compound & space group & system & theory & remark & maximum zone-center phonon frequency (no LO-TO splitting) [cm⁻¹] & lab value \\
\hline
SrO₄Br₂ & #68 & - & PBEsol+D3(BJ) & doubtful: it relaxed to a cell whose proportions differ from the given one's by over 8%; without LO-TO splitting & 704 & - \\
Cs₂Ag₂ZrS₃Se & #1 & - & DFT-r2SCAN & without LO-TO splitting & 367 & - \\
Hg₂BC₂ & #139 & - & DFT-r2SCAN & without LO-TO splitting & 1441 & - \\
FeNi₄Ge₃ & #123 & - & DFT-r2SCAN & without LO-TO splitting & 261 & - \\
V6In2N & Fm-3m & - & PET-OMAD-S (machine-learned potential) & without LO-TO splitting & 530 & - \\
zinc-blende SiGe & F-43m & at 1.5 GPa & DFT-PBEsol & without LO-TO splitting & 414 & Si0.5Ge0.5 (diamond-type random alloy, Fd-3m): highest zone-centre phonon 490 cm⁻¹ (film, 300 K, Raman scattering) \\
CuAg & #187 & - & EAM (force field) & without LO-TO splitting & 213 & - \\
rhombohedral Bi2Te3 & R-3m & +1.5% uniaxial strain along [11-20] & rVV10 & without LO-TO splitting & 131 & unstrained Bi2Te3 (R-3m): highest zone-centre phonon 137.6 cm⁻¹ (4 K, Raman scattering) \\
hafnium disulphide (HfS₂) & #29 & - & MACE-MPA-0 (machine-learned potential) & without LO-TO splitting & 331 & HfS2 (P-3m1): highest zone-centre phonon 336 cm⁻¹ (single crystal, Raman scattering) \\
PtPdSe₄ & #14 & biaxially strained by +4.5% in the (001) plane, cell otherwise fixed & r2SCAN+rVV10 & without LO-TO splitting & 240 & - \\
3R-molybdenum(IV) sulfide & - & at p = 4 GPa & DFT (LDA) & without LO-TO splitting & 475 & MoS2 (P63/mmc) at ambient pressure: highest zone-centre phonon 470 cm⁻¹ (300 K, infrared reflectivity) \\
Mg₅PdIn & #123 & - & DFT-PBEsol & without LO-TO splitting & 269 & - \\
TiMoSi4C6 & Pmm2 & - & DFT-r2SCAN & without LO-TO splitting & 877 & - \\
La₂AgGa₃ & #156 & at p = 1.5 GPa & DFT-r2SCAN & without LO-TO splitting & 190 & - \\
NaLiSrBr₄ & #8 & at p = 1 GPa & DFT-HSE06 & without LO-TO splitting & 305 & - \\
NaGaAs & #12 & biaxial ε_∥ = -3%, (001) plane & BEEF-vdW & without LO-TO splitting & 264 & - \\
silver zinc tin sulfide (Ag₂ZnSnS₄) & #82 & - & DFT-HSE06 & without LO-TO splitting & 346 & - \\
TiRh₂In & #225 & - & DFT-PBEsol & without LO-TO splitting & 205 & - \\
Sc₂ZrPt₃ & #71 & - & DFT-r2SCAN & without LO-TO splitting & 226 & - \\
La₂ScGe₂ & #71 & - & PET-OMAD-S (machine-learned potential) & without LO-TO splitting & 223 & - \\
Hf3TaO & Pm-3m & +4.5% uniaxial strain along [110] & PET-OMat-S (machine-learned potential) & without LO-TO splitting & 507 & - \\
tetragonal AGS & - & biaxial ε_∥ = -3%, (110) plane & DFT-PBEsol & without LO-TO splitting & 372 & unstrained AgGaS2 (I-42d): highest zone-centre phonon 368 cm⁻¹ (a transverse E mode) \\
Y₄FeRuNi₂ & #139 & biaxial ε_∥ = -2.25%, (110) plane & DFT-PBEsol & without LO-TO splitting & 230 & - \\
InSiS3 & P-31m & -0.5% biaxial strain in the (0001) plane & PET-MAD-S 1.6+D3(BJ) (machine-learned potential) & without LO-TO splitting & 610 & - \\